compound  symmetry  system  method  remark  result  experiment
Ti5Nb3N8  P-1, no. 2  Mo-for-Nb substitution (MoNb) (site 1 of 2), 1 in 6  HSE06  -  DOS within ~0.4 eV of EF 0.300 states/eV per atom  -
Ag14GaSn  Amm2  neutral Ag vacancy (site 6 of 7), 32-atom cell  HISS  -  DOS within ~0.4 eV of EF 0.234 states/eV per atom  -
Yb2Ni4As3P  Amm2  -  HSE06  -  DOS within ~0.4 eV of EF 0.352 states/eV per atom; enthalpy of mixing ΔH_mix from the I4/mmm end members YbNi2P2 and YbNi2As2 0.346 meV atom⁻¹  -
CoPt3  I4/mmm, no. 139  -  PBEsol  -  DOS within ~0.4 eV of EF 1.309 states/eV per atom; spin polarization around the Fermi energy -28.41 %; max. atomic spin moment ms 1.932 Bohr magnetons  CoPt3 (Pm-3m): ordered moment = 1.64 μB (for Co, polarized neutron diffraction)
YAu2Ga2  I4/mmm, no. 139  Zn-for-Ga substitution (ZnGa), 1 in 10  PBEsol  -  DOS within ~0.4 eV of EF 0.446 states/eV per atom  -
W3MoGe2Si6  C2/m  Al substituting for Ge, 25% Al  HSE06  -  DOS within ~0.4 eV of EF 0.154 states/eV per atom  -
Sc3SiSe2  Immm, no. 71  -  WC  -  DOS within ~0.4 eV of EF 0.357 states/eV per atom  -
Pt4S4Se3Te  Pm  neutral S vacancy (site 3 of 4), 24-atom cell  rVV10  -  DOS within ~0.4 eV of EF 0.327 states/eV per atom  -
Cu4In3Sn3Bi2  Cm, no. 8  -  PBEsol  -  DOS within ~0.4 eV of EF 0.382 states/eV per atom  -
Nb3Si2  P4/mbm, no. 127  Mn-for-Nb substitution (MnNb) (6-fold site), 1 in 18  r2SCAN  -  DOS within ~0.4 eV of EF 0.500 states/eV per atom; spin polarization around the Fermi energy -0.45 %; total spin moment per cell 4.237 Bohr magnetons; max. atomic spin moment ms 3.515 Bohr magnetons  -
Mg2FeO4  I41/amd, no. 141  neutral N in an interstitial position (N_i), 28-atom cell  HSE06  -  DOS within ~0.4 eV of EF 0.000 states/eV per atom; total spin moment per cell 19 Bohr magnetons; max. atomic spin moment ms 3.988 Bohr magnetons  -
NbMo3  P4/mmm, no. 123  -  HISS  -  DOS within ~0.4 eV of EF 0.378 states/eV per atom  -
KNa2  P63/mmc  -  r2SCAN  -  DOS within ~0.4 eV of EF 0.552 states/eV per atom  -
CuAl6  I4/mmm, no. 139  Co-for-Cu substitution (CoCu), 1 in 5  LAK  -  DOS within ~0.4 eV of EF 0.318 states/eV per atom  -
LaNi3GaB  P-31m, no. 162  neutral Ga-site vacancy (VGa), 36-atom cell  r2SCAN  -  DOS within ~0.4 eV of EF 0.541 states/eV per atom  -
VPt3S8  P-3m1  Ta substituting for Pt (site 1 of 2), 1 in 9  r2SCAN  -  DOS within ~0.4 eV of EF 0.382 states/eV per atom; spin polarization around the Fermi energy 57.74 %; total spin moment per cell 3.962 Bohr magnetons; max. atomic spin moment ms 1.334 Bohr magnetons  -
In8N3As5  I-4m2  Te substituting for As (site 2 of 2), 1 in 10  HSE06  -  DOS within ~0.4 eV of EF 0.075 states/eV per atom  -
Ta8Rh2GaSn  P422, no. 89  -  HSE06  -  DOS within ~0.4 eV of EF 0.687 states/eV per atom  -
Ni3In  Pm-3m  -  rev-vdW-DF2+SOC  -  DOS within ~0.4 eV of EF 1.156 states/eV per atom; max. atomic spin moment ms 0.236 Bohr magnetons; maximum on-site orbital magnetic moment (absolute value) 0.018 Bohr magnetons  -
Co3PtPd2  P3m1, no. 156  Zn-for-Pd substitution (ZnPd) (site 1 of 2), 25% Zn  r2SCAN  -  DOS within ~0.4 eV of EF 0.870 states/eV per atom; spin polarization around the Fermi energy -62.34 %; total spin moment per cell 12.82 Bohr magnetons; max. atomic spin moment ms 2.150 Bohr magnetons  -
Ti3ZnN  P63/mmc, no. 194  neutral antisite N on the Zn sublattice (NZn), 30-atom cell  optPBE-vdW  -  DOS within ~0.4 eV of EF 0.609 states/eV per atom  -
Y5Ge3  P63/mcm  K substituting for Y (8-fold site), 1 in 20  r2SCAN  -  DOS within ~0.4 eV of EF 0.452 states/eV per atom  -
MgPt2  I41/amd, no. 141  -  HSE06  -  DOS within ~0.4 eV of EF 0.316 states/eV per atom  -
A15 V3Pd  Pm-3n  Ga substituting for V, 1 in 24  r²SCAN+SOC  -  DOS within ~0.4 eV of EF 1.144 states/eV per atom  -
Pt6Pd4Si5  C2, no. 5  -  r2SCAN  -  DOS within ~0.4 eV of EF 0.320 states/eV per atom  -
TaMn3Cr2  Cmmm  -  r2SCAN  doubtful  DOS within ~0.4 eV of EF 0.606 states/eV per atom; spin polarization around the Fermi energy 15.71 %; max. atomic spin moment ms 3.481 Bohr magnetons; enthalpy of mixing ΔH_mix from the Cmmm end members TaCr5 and TaMn5 -136.7 meV atom⁻¹  -
BaCu3S3  R-3  I substituting for S, 1 in 12  r2SCAN  doubtful: the average over energy may be far from the value at the Fermi level itself, and can even change the other way  DOS within ~0.4 eV of EF 0.511 states/eV per atom  -
ordered Ba2IrAl0.5Ga0.5  Pm, no. 6  -  r2SCAN  -  DOS within ~0.4 eV of EF 0.897 states/eV per atom; enthalpy of mixing ΔH_mix from the R3m end members Ba2IrAl and Ba2IrGa -0.858 meV atom⁻¹  -
NbW4Mo  Amm2, no. 38  Hf-for-Nb substitution (HfNb), 1 in 6  r2SCAN  -  DOS within ~0.4 eV of EF 0.407 states/eV per atom  -
Ag5BiTe6  C2/m, no. 12  neutral antisite Ag on the Te sublattice (AgTe) (site 2 of 2), 36-atom cell  rMS-RPBEl  -  DOS within ~0.4 eV of EF 0.469 states/eV per atom  -
NiP2  Pnnm, no. 58  Pt-for-Ni substitution (PtNi), 1 in 8  PBEsol  -  DOS within ~0.4 eV of EF 0.227 states/eV per atom  -
Mg7TiH16  Fm-3m, no. 225  neutral Mg interstitial (Mg_i), 24-atom cell  TPSS  -  DOS within ~0.4 eV of EF 0.089 states/eV per atom; total spin moment per cell 0.167 Bohr magnetons; max. atomic spin moment ms 0.154 Bohr magnetons  -